Calculated properties

SevenNet-l3i5 (machine-learned potential) gives MnFePtNi in Pmmm (+4.5% shear strain between [100] and [010]) an energy relative to the unstrained cell of 4.832 meV/atom and a shear stress of 2.763 GPa.

PBE+D3(BJ) predicts that AuBSe2 in P3m1 (-3% biaxial strain in the (0001) plane) has a strain normal to the (0001) plane of 0.837 %.

GGA-PBEsol predicts that GaAlO3 in R3c (+3% axial strain in the [0001] direction) has a theoretical band gap of 3.69 eV. Experimentally, GaAlO3 (alloy, R-3c) has a band gap of 6.45 eV (film, XPS energy-loss onset).

PET-OMat-S (machine-learned potential) gives SrTiO3 in Amm2 a volume of 12.4 Å³/atom. In experiments on SrTiO3 (Pm-3m), the volume is 11.85 Å³/atom (diffraction).